1. hexagonal Cu$_4$LiTh (P6$_3$mc): r2SCAN meta-GGA bulk modulus K 103 GPa
2. monoclinic Be$_3$GeN$_5$P (C2): r2SCAN meta-GGA bulk modulus K 222 GPa
3. cubic lithium barium fluoride (Pm-3m): r2SCAN meta-GGA bulk modulus K 80 GPa; vs experiment: bulk modulus = 75.9 GPa (powder, equation of state from high-pressure diffraction)
4. rhombohedral Bi$_3$Ga$_5$O$_{12}$ (R3c): r²SCAN+rVV10 bulk modulus K 158 GPa
5. hexagonal AlZnNd3O7 (P63): r2SCAN meta-GGA bulk modulus K 134 GPa
6. Sc5Zr5N4 (P-3m1): DFT (PBEsol) bulk modulus K 124 GPa
7. hexagonal CaFe$_3$Ga$_2$ (P6/mmm): r2SCAN meta-GGA bulk modulus K 96 GPa
8. hexagonal H$_2$Mg$_4$Mo$_2$N$_{10}$W$_3$ (P6$_3$/mmc): r²SCAN+rVV10 bulk modulus K 181 GPa
9. monoclinic Ag$_{24}$Pd$_{11}$Te (Cm): r2SCAN meta-GGA bulk modulus K 120 GPa
10. rhombohedral Ni$_3$Pd$_5$Sc$_{16}$ (R3m): r2SCAN meta-GGA bulk modulus K 92 GPa
11. trigonal LiMn$_2$Si$_2$Te$_6$ (P-31c): r2SCAN meta-GGA bulk modulus K 41 GPa
12. monoclinic AlCuHgTe$_4$Zn (Pc): r²SCAN+rVV10 bulk modulus K 52 GPa